Calculated properties

SevenNet-l3i5 (machine-learned potential) run on Cu2CdZrSe4 (I-42m, #121) (remark: without LO-TO splitting) finished: top optical phonon = 222 cm-1
PBEsol+D3 run on t-tellurium, +1.5% biaxial strain in the (0001) plane (remark: without LO-TO splitting) finished: top optical phonon = 131 cm-1; vs experiment: unstrained Te (hexagonal (trigonal) tellurium, P3121): highest zone-centre phonon 141.1 cm⁻¹ (Raman)
MACE-MPA-0 (machine-learned potential) run on L11 NiCu, at 3 GPa (remark: without LO-TO splitting) finished: top optical phonon = 270 cm-1
SevenNet-l3i5 (machine-learned potential) run on Mg2ScTaO6 (P4/mmm, #123) (remark: without LO-TO splitting) finished: top optical phonon = 818 cm-1
DFT-PBE run on indium(III) antimonide (remark: without LO-TO splitting) finished: top optical phonon = 166 cm-1; vs experiment: highest zone-centre phonon 180 cm⁻¹ (zinc blende, Raman spectroscopy)
PET-MAD-S 1.6 (machine-learned potential) run on GeSb2Se2Te2 (I-4m2, #119) (remark: without LO-TO splitting) finished: top optical phonon = 135 cm-1
DFT-PBE run on palladium ditelluride (P-3m1, #164), +3.6% biaxial strain in the (0001) plane, other dimensions held (remark: without LO-TO splitting) finished: top optical phonon = 160 cm-1
DFT-PBEsol run on Hg2SeTe (R3m, #160), on the lattice of Cd2SeTe (remark: without LO-TO splitting) finished: top optical phonon = 166 cm-1